Calculated properties

- SrAg$_{5}$ [F$\bar{4}$3m]: PET-OMat-S (machine-learned potential) (remark: without LO-TO splitting) highest-frequency Γ mode without LO–TO splitting 202 1/cm
- WMoRu$_{2}$ [P4/mmm]: PET-OMAD-S (machine-learned potential) (remark: without LO-TO splitting) highest-frequency Γ mode without LO–TO splitting 220 1/cm
- Cd$_{3}$HgSTe$_{3}$ [Pm]: DFT (r2SCAN) (remark: without LO-TO splitting) highest-frequency Γ mode without LO–TO splitting 242 1/cm
- Ga$_{3}$Al$_{2}$N$_{4}$As [Cm]: SevenNet-l3i5 (machine-learned potential) (remark: without LO-TO splitting) highest-frequency Γ mode without LO–TO splitting 593 1/cm
- LaHBr$_{2}$ [R3m]: rVV10 (remark: without LO-TO splitting) highest-frequency Γ mode without LO–TO splitting 997 1/cm
- InAl$_{3}$Sb$_{2}$P$_{2}$ [P3m1]: DFT (LDA) (remark: without LO-TO splitting) highest-frequency Γ mode without LO–TO splitting 433 1/cm
- CuNiSb [F$\bar{4}$3m]: DFT (PBEsol) (remark: without LO-TO splitting) highest-frequency Γ mode without LO–TO splitting 245 1/cm
- MoSe$_{2}$ [P6$_{3}$mc]: DFT (LDA) (remark: without LO-TO splitting) highest-frequency Γ mode without LO–TO splitting 304 1/cm [observed: MoSe2 (2H, P63/mmc): highest zone-centre phonon = 353 cm⁻¹ (few layers, film, 2 layers, 300 K, confocal Raman)]
- KLaSe$_{2}$ [P6$_{3}$/mmc]: r2SCAN+D3(BJ)-ATM (remark: without LO-TO splitting) highest-frequency Γ mode without LO–TO splitting 196 1/cm
- Sn$_{2}$SSe [I4$_{1}$/amd], keeping the Pb$_{2}$SSe lattice: optB88-vdW (remark: without LO-TO splitting) highest-frequency Γ mode without LO–TO splitting 140 1/cm
- Zn$_{8}$SeTe$_{7}$ [P3m1], -1% isotropic strain within the (10$\bar{1}$0) plane: DFT (PBEsol) (remark: without LO-TO splitting) highest-frequency Γ mode without LO–TO splitting 226 1/cm
- Li$_{2}$TlCl$_{3}$ [Immm]: DFT (PBEsol) (remark: without LO-TO splitting) highest-frequency Γ mode without LO–TO splitting 350 1/cm
- Zn$_{2}$SSe [P$\bar{4}$m2]: DFT (LDA) (remark: without LO-TO splitting) highest-frequency Γ mode without LO–TO splitting 328 1/cm
- NiNbAl$_{2}$ [P4/mmm]: DFT (PBEsol) (remark: without LO-TO splitting) highest-frequency Γ mode without LO–TO splitting 399 1/cm
- Sr2Mg3O5 [Immm], +1.6% uniaxial strain along [001]: DFT (r2SCAN) (remark: without LO-TO splitting) highest-frequency Γ mode without LO–TO splitting 587 1/cm
- MgAu$_{2}$O$_{4}$ [I4$_{1}$/a]: MACE-MPA-0 (machine-learned potential) (remark: without LO-TO splitting) highest-frequency Γ mode without LO–TO splitting 583 1/cm
- Cs$_{3}$RbAu$_{2}$AsP [Pm]: DFT (PBEsol) (remark: without LO-TO splitting) highest-frequency Γ mode without LO–TO splitting 295 1/cm
- CrTiSi$_{3}$C$_{5}$ [P3m1], +0.5% isotropic strain within the (0001) plane: DFT (PBEsol) (remark: without LO-TO splitting) highest-frequency Γ mode without LO–TO splitting 808 1/cm
- PbGe$_{7}$ [P$\bar{4}$m2]: MACE-MPA-0 (machine-learned potential) (remark: without LO-TO splitting) highest-frequency Γ mode without LO–TO splitting 256 1/cm
- RuIrAu$_{2}$ [I$\bar{4}$m2]: DFT (LDA) (remark: without LO-TO splitting) highest-frequency Γ mode without LO–TO splitting 204 1/cm
- Sn3GeSi [R3m]: SevenNet-l3i5 (machine-learned potential) (remark: without LO-TO splitting) highest-frequency Γ mode without LO–TO splitting 318 1/cm
- LaHgAsO [P4/nmm]: hybrid DFT (HSE06) (remark: without LO-TO splitting) highest-frequency Γ mode without LO–TO splitting 388 1/cm
- Ir$_{2}$AuZn$_{3}$ [P4/mmm]: hybrid DFT (HSE06) (remark: without LO-TO splitting) highest-frequency Γ mode without LO–TO splitting 227 1/cm
- CaMg$_{2}$Ga$_{4}$ [I4/mmm]: PET-MAD-S 1.6 (machine-learned potential) (remark: without LO-TO splitting) highest-frequency Γ mode without LO–TO splitting 335 1/cm